DFT-PBEsol predicts that cubic magnesium cadmium oxide (Mg3CdO4) (Pm-3m) (biaxially strained by +2% in the (001) plane) has a volume of 10.9 A^3/atom.
DFT-PBE gives tetragonal barium strontium ruthenium oxide (BaSrRu2O6) (P4/mmm) a volume of 12.9 A^3/atom.
DFT-PBEsol gives Cs4Br3Cl (Im-3m) a volume of 37.1 A^3/atom.
As measured, Si (Fd-3m) at ambient pressure has a volume of 20.02 Å³/atom (diffraction). PET-MAD-S 1.6 (machine-learned potential) gives simple cubic elemental silicon (P = 10 GPa) a volume of 14.5 A^3/atom.
DFT-PBEsol gives monoclinic Cu2Al2S3Se (C2) (remark: doubtful) a volume of 18.9 A^3/atom.
revPBE gives cubic lead strontium iridium oxide (Pb2SrIrO6) (Fm-3m) a volume of 15.9 A^3/atom.
Experimentally, unstrained Ru (P63/mmc) has a volume of 13.55 Å³/atom (diffraction). GFN1-xTB (tight binding) gives elemental ruthenium (Ru) (biaxially strained by -0.8% in the (10-10) plane) a volume of 13.9 A^3/atom.
SevenNet-l3i5 (machine-learned potential) predicts that In3PAs2 (P3m1) (-1.5% biaxial strain in the (0001) plane) has a volume of 28.0 A^3/atom.
DFT-PBEsol gives tetragonal bismuth selenide (Bi2Se) (I4_1/amd) ([001] axis strained uniaxially by +1%) a volume of 31.4 A^3/atom.
Experimentally, unstrained LaCrGe3 (P63/mmc) has a volume of 19.20 Å³/atom (295 K, diffraction). PET-OMat-S (machine-learned potential) gives LaCrGe3 (P63/mmc) (-3% biaxial strain in the (10-10) plane) a volume of 18.5 A^3/atom.
rVV10 predicts that monoclinic chromium molybdenum oxide (CrMo3O12) (Pm) has a volume of 12.7 A^3/atom.
DFT-PBEsol predicts that cubic intermetallic Fe3Li (Pm-3m) has a volume of 10.6 A^3/atom.
DFT-PBE predicts that Zr2NbO6 (P-3m1) has a volume of 10.8 A^3/atom.
rev-vdW-DF2 gives MnRuP2 (P21/m) a volume of 12.4 A^3/atom.
PBE+D3(BJ) predicts that rhombohedral As8Te9 (R-3m) has a volume of 26.1 A^3/atom.
Experiment gives unstrained HfGe2 (Cmcm) a volume of 18.03 Å³/atom (diffraction). PET-OMAD-S (machine-learned potential) predicts that orthorhombic hafnium digermanide (HfGe2) (Cmcm) (biaxially strained by +0.5% in the (001) plane) has a volume of 17.5 A^3/atom.
DFT-r2SCAN gives tetragonal zirconium tungsten oxide (ZrWO5) (I4mm) a volume of 19.6 A^3/atom.
PET-MAD-S 1.6 (machine-learned potential) gives trigonal niobium molybdenum nitride (NbMoN2) (P-3m1) (biaxially strained by +2% in the (10-10) plane) a volume of 10.7 A^3/atom.
Measurements on unstrained WSi2 (I4/mmm) find a volume of 13.48 Å³/atom (diffraction). rSCAN predicts that tetragonal tungsten silicide (I4/mmm) ([100] axis strained uniaxially by -0.75%) has a volume of 13.3 A^3/atom.
rSCAN predicts that MgCu2Se2 (P-4m2) has a volume of 19.5 A^3/atom.
revTPSS gives tetragonal copper nickel lead sulfide (Cu2NiPbS4) (I-4) ([001] axis strained uniaxially by -1.6%) a volume of 19.6 A^3/atom.
DFT-PBE gives orthorhombic intermetallic FePtPdNi (Pmmm) (biaxially strained by -3.6% in the (001) plane) a volume of 13.2 A^3/atom.
DFT (LDA) gives ScGa2PO7 (Cm) a volume of 11.4 A^3/atom.
DFT-PBEsol predicts that trigonal gallium aluminum nitride (GaAlN2) (P3m1) (biaxially strained by +2% in the (0001) plane) has a volume of 11.3 A^3/atom.